First-principles data

| crystal | space group | case | method | result | experimental value |
|---|---|---|---|---|---|
| Co2Pd3Fe | Pmm2, #25 | -1% uniaxial strain along [001] | AM05 | volume 12.8 Å³/atom | - |
| CaRhO6Br | P312, #149 | - | revM11 | theoretical band gap 7.44 eV | - |
| CaLaPd2As2 | P-3m1 | - | PBEsol | volume 21.2 Å³/atom | - |
| Co2Pt2NiAl5 | Amm2, #38 | - | PBEsol+DMFT | theoretical band gap 0.00 eV | - |
| PdAu3Ga6 | P3m1, #156 | at 8 GPa | r2SCAN | cell parameter a 3.918 angstrom; c-axis length 12.89 angstrom; volumetric mass density 10.81 g/cm3; mean nearest-neighbour (NN) spacing 2.538 angstrom; minimum first-shell distance around Pd 2.482 angstrom; first-shell Pd bond distance (max.) 2.688 angstrom | - |
| rock-salt PuSb | - | - | LDA | stiffness matrix element C12 4.34 GPa; stiffness matrix element C44 15.22 GPa; maximum local spin moment 4.780 Bohr magnetons; ν_VRH 0.281; longitudinal sound velocity v_l (polycrystalline) 3.290 km s⁻¹; shear sound speed (polycrystalline) 1.816 km s⁻¹ | ordered moment 0.75 μB (single crystal, for Pu, neutron diffraction) |
| PdO2F | C222_1, #20 | +1.5% biaxial strain in the (010) plane | PBEsol | volume 11.7 Å³/atom | - |
| Pt2Ni9Ge | I4/mmm, #139 | I4/mmm order with 56% unlike pairs | PBEsol+DMFT | maximum dynamically screened moment of a d shell in the paramagnetic state 0.296 Bohr magnetons; max. instantaneous d moment 1.045 Bohr magnetons; quasiparticle mass renormalization 1.866 | - |